rev-vdW-DF2 run on GeBiSbS4, 2D sheet, bilayer, parallel stacking, S over S (remark: doubtful) finished: work function = 6.26 eV
PET-MAD-S 1.6 (machine-learned potential) run on CdMgZn2Se2S2 in Cmm2, 1 + 1 superlattice finished: formation energy from the elements = -1.04 eV per atom
PBE run on cubic strontium zirconate in Pm-3m, no. 221 (remark: doubtful) finished: directional harmonic mean hole mass ⟨1/mh*⟩⁻¹ = 1.242 m_0
rev-vdW-DF2 run on molybdenum ditelluride, 2D sheet finished: unit-cell parameter a = 3.544 Å, average nearest-neighbour interatomic distance = 2.736 Å, vertical distance between the top and bottom atoms = 3.632 Å
B3LYP run on cubic BaTiO3 in Pm-3m finished: computed energy band gap = 3.50 eV [expt.: band gap 3.41 eV (thermal gap from high-temperature equilibrium conductivity (above 600 C), conductivity minimum vs PO2)]
LDA run on Ti2Te2P, sheet, two layers, turned 180°, Te over P finished: work function = 5.20 eV
PET-OMAD-S (machine-learned potential) run on In2AlGaSb4 in Pm, 1 + 1 superlattice finished: θD from elastic constants = 220.3 K
PET-OMat-S (machine-learned potential) run on Co2IrPdSi4 in Pm, no. 6, 2/2 SL finished: formation energy from the elements = -0.56 eV per atom
PBE run on rhombohedral sodium niobate in R3c, no. 161 finished: cell volume per atom = 12.3 A^3/atom [expt.: volume 11.93 Å³/atom (84 K, diffraction)]
PBE run on Al2Ti4CN in P-3m1, no. 164, 1/1 SL finished: cell volume per atom = 13.6 A^3/atom
PET-OMAD-S (machine-learned potential) run on NaLiZn3Te4 in F-43m, 2 + 2 superlattice finished: Hill-averaged shear modulus GH = 10.93 GPa, Young's modulus E in the Hill approximation = 29.56 GPa
PBEsol run on MnCoSi in P63/mmc finished: magnetization M = 0.81 Bohr magnetons per atom
PBEsol run on LaYH2O4 in Pm, 1 + 1 superlattice finished: formation energy from the elements = -2.69 eV per atom
vdW-DF-C09 run on SnAg4Li2Ge in P4/nmm, no. 129, 2/2 SL finished: density of states within about 0.4 eV of the Fermi energy = 0.237 states/eV per atom
PW91 run on PdPtGeSi in Pm, 2 + 2 superlattice finished: density of states within about 0.4 eV of the Fermi energy = 0.266 states/eV per atom
PBE+rVV10L run on AgBaAs in P63/mmc, no. 194 finished: cell volume per atom = 27.7 A^3/atom [expt.: volume 27.32 Å³/atom (diffraction)]